Simulation summary

With DFT-PBE, we obtain for KV2O13I3 (Ima2, #46) a theoretical smallest direct band-gap energy Eg,dir of 1.66 eV.

With r²SCAN with independent particles and HSE06's gap, at 589 nm, we obtain for cubic SrF2 (on the r2SCAN structure) an index of refraction (n) of 1.46 and a birefringence of 0.000. Measurements on it find a refractive index of 1.435 (powder, at 589 nm, grain immersion in white light).

Calculations on PbTaSe2 (P-6m2) with r²SCAN+D3 yield a total magnetic moment per atom of 0.0 Bohr magnetons per atom.

With vdW-DF2, we obtain for ilmenite TiMgO3 a V/N of 11 Å³ per atom. In the lab, TiMgO3 (R-3) shows a volume of 10.25 Å³/atom (diffraction).

With vdW-DF3-opt2, we obtain for L21 GaHfNi2 a lattice parameter along the a axis of 6.038 Å. As measured, it has a = 6.045 Å (diffraction).

Calculations on SnCu2Tl2S4 (Ibam, #72) with revPBE+D3 (remark: D3 may have made this false) yield a lattice parameter along the a axis of 5.325 Å, a b of 11.578 Å and a lattice parameter c of 13.859 Å. Experimentally, SnCu2Tl2S4 (Ibam) has a = 5.379, b = 11.268, c = 13.413 Å (175 K, diffraction, on the paper's own axes).

With PBE+D3, we obtain for LiSrAl3N4 (P-1) a V/N of 11 Å³ per atom.

Calculations on antifluorite Li2Te with PBE+D3 yield a theoretical smallest direct band-gap energy Eg,dir of 3.46 eV.

With DFT (r2SCAN), we obtain for antifluorite Na2S (Fm-3m) a formation energy of -1.3 eV per atom. As measured, it has a formation enthalpy of -373.2 kJ/mol (298 K).

Calculations on V4O7 (P-1, #2) with MS2 yield a formation energy of -2.6 eV per atom. In experiments on it, the formation enthalpy is -631 kcal/mol (298 K).

With LAK, we obtain for KH3Se2O6 (Pbcn, #60) (on the r2SCAN+rVV10 structure) a theoretical VBM–CBM gap of 5.1 eV. In experiments on it, the optical gap is 4.88 eV (single crystal, 293 K, optical absorption edge).

Calculations on 211 MAX phase AlV2C with r²SCAN+D4 yield a formation energy of -0.6 eV per atom. Experimentally, AlV2C (P63/mmc) has a formation enthalpy of -188 kJ/mol, or -0.488 eV per atom (give or take 0.037, at 298 K, from a reaction's equilibrium temperature).